DFT results

gallium monotelluride, freestanding sheet by r2SCAN+rVV10 -> E_vac − E_VBM 5.58 eV
InGaAl2AsP2Sb in No. 6, SL with (m, n) = (3, 3) by DFT (PBEsol) -> volume per atom 24.2 Å^3/atom
ordered GaAs0.5P0.5 in No. 11, SL with (m, n) = (2, 2) by HSE06@PBE -> calculated E_gap 1.03 eV [measured: GaAs0.5P0.5 (alloy, F-43m): band gap = 2.05 eV]
face-centered cubic iridium by BLYP -> DOS within ~0.4 eV of E_F 1.000 states/eV per atom, Drude ħω_p (rms average over x, y and z) 10.54 eV, orientationally averaged ρλ figure of merit 3.679 10⁻¹⁶ Ω m² [measured: Ir (Fm-3m): product of resistivity and mean free path = 3.8 10⁻¹⁶ Ω m² (film, 295 K, by Fuchs' model, Fuchs-Sondheimer fit of resistivity against thickness)]